cubic perovskite caesium magnesium fluoride, started as P4/mbm; HSE06+BSE; refractive index at 589 nm with excitons: 1.633
rhombohedral CdHfO₃ (cadmium hafnate) (R3̄), on the lattice of CaHfO3; HSE06+BSE; refractive index at 589 nm with excitons: 2.192
2H-ScCuO₂, +3% shear strain between [11-20] and [1-100]; HSE06+BSE; refractive index at 589 nm with excitons: 2.500
YLuAl2O6 (P-3m1), +1% uniaxial strain along [1-100]; HSE06+BSE; refractive index at 589 nm with excitons: 1.980
monoclinic NaMg₂AlSeS₃ (Cm), -2% biaxial strain in the (010) plane; HSE06+BSE; refractive index at 589 nm with excitons: 2.306
orthorhombic CdF₂ (cadmium(II) fluoride) (Pnma), +3% biaxial strain in the (010) plane, other dimensions held; HSE06+BSE; refractive index at 589 nm with excitons: 1.721; vs expt.: unstrained CdF2 (Fm-3m): refractive index 1.56 (at 589 nm, 298 K)
cubic SrSiO₃ (strontium metasilicate) (Pm3̄m); HSE06+BSE; refractive index at 589 nm with excitons: 1.980; vs expt.: SrSiO3 (monoclinic): refractive index 1.637 (at 589 nm, larger of two listed indices)
tetragonal Mg₂GeO₄ (magnesium orthogermanate) (I4̄2d), -1.5% biaxial strain in the (001) plane; HSE06+BSE; refractive index at 589 nm with excitons: 1.782; vs expt.: unstrained Mg2GeO4 (Fd-3m): refractive index 1.769 (powder, at 589 nm, grain immersion in white light)